DFT results

rock-salt TaC [Fm-3m] by DFT-PBEsol -> ΔHf -0.68 eV/atom [experimental value: formation enthalpy -144.1 kJ/mol (compiled thermochemical value)]
PbTe3 [P21/m] by optB86b-vdW -> crystal density 6.97 g cm⁻³, decomposition energy (negative if stable) 107 meV per atom
Ta3Nb2B6 (tantalum niobium boride) [Cmmm, No. 65] by DFT-r2SCAN -> bulk elastic modulus 296 GPa
wurtz-kesterite copper zinc silicon sulfide by DFT-HSE06 -> computed Eg 3.11 eV [experimental value: Cu2ZnSiS4 (α, orthorhombic): band gap 3.25 eV]
Sr-åkermanite (Sr2MgSi2O7) [P-421m] by r²SCAN+rVV10 -> ΔHf -3.29 eV/atom [experimental value: formation enthalpy -921.74 kcal/mol (298 K)]
CuAl7W12O48 (copper aluminum tungsten oxide) [P1, No. 1] by PBE0 -> average volume per atom 15.6 Å3/atom
alpha-quartz silicon dioxide [P3_221, No. 154], substitutional Al on the Si site (AlSi) by the study of a defect in HSE06 (with r²SCAN's lattice and size correction) -> defect acceptor charge transition level (CTL) relative to EV from the HSE06 hybrid functional 1.36 eV, depth of the deepest CTL from the closest band edge (HSE06 hybrid functional) 1.36 eV
Ca3CTe [Pm-3m, No. 221] by DFT-r2SCAN -> crystal density 3.43 g cm⁻³, decomposition energy (negative if stable) 163 meV per atom, cohesive energy 3.93 eV/atom, total density of states (TDOS) at EF 0.10 per eV per atom
SrNiGe (strontium nickel germanide) [Pnma, No. 62], (001) face by RPBE -> energy of hydrogen adsorption with the revised Perdew–Burke–Ernzerhof (RPBE) functional -0.08 eV, RPBE Ead(CO) -0.733 eV, E_ads(H) − E_ads(CO) (RPBE) 0.65 eV
Sc35FeSb18P18 [P3m1] by DFT-PBEsol -> ΔHf -1.22 eV/atom
sulvanite copper niobium selenide [P-43m, No. 215] by r²SCANh -> average volume per atom 22.8 Å3/atom
BeSnP2 [I-42d] by DFT-r2SCAN -> lowest formation energy of an AB + BA antisite defect pair 1.11 eV
HfZr3C2 (hafnium zirconium carbide) [R-3m, No. 166] by r²SCAN+rVV10 -> net magnetization 0.00 μB/atom
FeB-type LaCu, (102) face by r²SCAN+rVV10 (remark: perhaps lowered by a distortion) -> specific surface energy 1.13 J/m2
Cu7Al intermetallic [Fm-3m, No. 225] by DFT-r2SCAN -> bulk elastic modulus 156 GPa
Ta4Pd3Te16 (tantalum palladium telluride) [C2/m, No. 12] by r²SCAN+rVV10 -> elongation of the equilibrium crystal habit 1.19, flatness of the Wulff construction 2.648, fractional area of the dominant set of symmetry-equivalent faces on the Wulff polyhedron 45 %, Wulff-shape surface energy Σγ_hkl A_hkl/ΣA_hkl 0.37 J/m2, 5 nm particle formation energy -0.279 eV/atom, equilibrium crystal shape (ECS) sphericity Ψ 0.77
Zn3TeS2 [Imm2], (100) surface by DFT-r2SCAN (remark: on (100), next to S and Zn) -> ΔE‡_diss from H2(g) (r²SCAN) 1.085 eV, activation barrier Ea for H2(ads) dissociation calculated with the r2SCAN functional 1.14 eV, r2SCAN transition-state energy for H2 dissociation 1.09 eV, final-state energy for H2 dissociation onto adjacent sites (r2SCAN) 0.85 eV
Ti2ZnGa3 intermetallic [Cmmm, No. 65], (131) face by RPA, on RPBE's structures -> RPA adsorption energy of CO -1.33 eV
CaZrBi intermetallic [P4/nmm, No. 129], (001) face by r²SCAN+rVV10 -> specific surface energy 0.54 J/m2
ScNiSn intermetallic [P-62m, No. 189] by r²SCAN+rVV10 -> crystal density 7.09 g cm⁻³, decomposition energy (negative if stable) -9 meV per atom, cohesive energy 4.87 eV/atom, total density of states (TDOS) at EF 0.28 per eV per atom
cadmium metal [Fm-3m, No. 225] by DFT-r2SCAN -> ΔHf 0.03 eV/atom [experimental value: Cd (α): formation enthalpy -0.14 kcal/mol]
GaAlN2 (gallium aluminum nitride) [P3m1, No. 156], neutral Al-site vacancy (VAl), Al-rich growth conditions by DFT-r2SCAN -> defect formation enthalpy ΔHf 9.41 eV
Sc3Ni6Ge2 (scandium nickel germanide) [Im-3m, No. 229] by r²SCAN+rVV10 -> average volume per atom 13.8 Å3/atom
Ca2Ga3 intermetallic [Immm, No. 71], (121) face by DFT-r2SCAN -> electron work function 3.23 eV